First-principles data

When CsRbZnS (space group F-43m) is calculated with PBEsol, the bulk modulus is 18 GPa.

When NaLi2MoF6 (space group R-3) (+1.5% uniaxial strain along [0001]) is calculated with HSE06, the largest spin moment on one atom is 2.012 μB, the energy relative to the unstrained cell is 0.667 meV/atom and the uniaxial stress, positive in tension is 1.188 GPa.

We ran HSE12 on Zr2AuGa (space group I4/mmm) and found that its volume is 19.2 Å³/atom.

When Zr4GaN3 (space group Pm-3m) is calculated with MACE-MPA-0 (machine-learned potential), the formation energy is -1.01 eV/atom.

When Hg2Zn3S2Te3 (space group R3m) (under +3% shear between [1-100] and [11-20]) is calculated with PBEsol, the energy relative to the unstrained cell is 1.357 meV/atom and the shear stress is 0.593 GPa.

We ran PBEsol on SrCd5 (space group P6/mmm) and found that its theoretical band gap is 0.00 eV.

When CsRb3Pb4I12 (space group Pm) is calculated with MACE-MPA-0 (machine-learned potential), the shear modulus (Hill average) is 4.57 GPa, the Young's modulus (Hill average) is 11.95 GPa, the highest zone-centre vibration of the computed cell is 128.0 cm⁻¹, the energy of mixing from CsPbI3 and RbPbI3 in the Pnma structure is -0.161 meV/atom, the Poisson's ratio (Hill average) is 0.308 and the longitudinal speed of sound in a polycrystal is 1.843 km/s.

When KPbSeI (space group R3m) is calculated with r2SCAN+SOC, the theoretical smallest direct gap is 2.077 eV.

We ran GFN1-xTB (tight binding) on h-boron nitride (space group P6_3/mmc) (under +4.5% shear between [0001] and [1-100]) and found that its energy relative to the unstrained cell is 0.018 meV/atom and its shear stress is 0.017 GPa.

We ran r²SCAN on Y3LiAl3Ge2 (space group P-62m) and found that its density of states within about 0.2 eV of the Fermi level is 0.368 states/eV per atom.

When LaRhP (space group P6_3/mmc) is calculated with SevenNet-0 (machine-learned potential), the elastic constant C44 is 20.69 GPa, the Poisson's ratio (Hill average) is 0.418, the longitudinal speed of sound in a polycrystal is 4.502 km/s, the transverse speed of sound in a polycrystal is 1.692 km/s and the elastic Debye temperature is 208.6 K.

We ran SCAN+rVV10 on MgCdHg2Te4 (space group P-42m) and found that its hole mass (harmonic mean over directions) is 0.111 m_e and its energy of mixing from MgCd3Te4 and MgHg3Te4 in the P-43m structure is 2.470 meV/atom.

When vanadium ditelluride (space group R3m) is calculated with rVV10, the volume is 26.5 Å³/atom. As measured, VTe2 (C2/m) has a volume of 24.47 Å³/atom (diffraction).

When Ge5S2Se6Te2 (space group P3m1) is calculated with HSE06, the theoretical band gap is 0.00 eV.

We ran PBEsol on MgCu2Ga (space group Fm-3m) and found that its density of states within about 0.2 eV of the Fermi level is 0.208 states/eV per atom, its mean Fermi velocity is 12.38 10⁵ m/s, its shear modulus (Hill average) is 39.10 GPa, its Young's modulus (Hill average) is 104.2 GPa, its elastic constant C11 is 124.2 GPa and its elastic constant C12 is 93.64 GPa.

When Sn2GePb9 (space group P3m1) is calculated with PBEsol (remark: without LO-TO splitting), the highest zone-center phonon is 167 cm-1.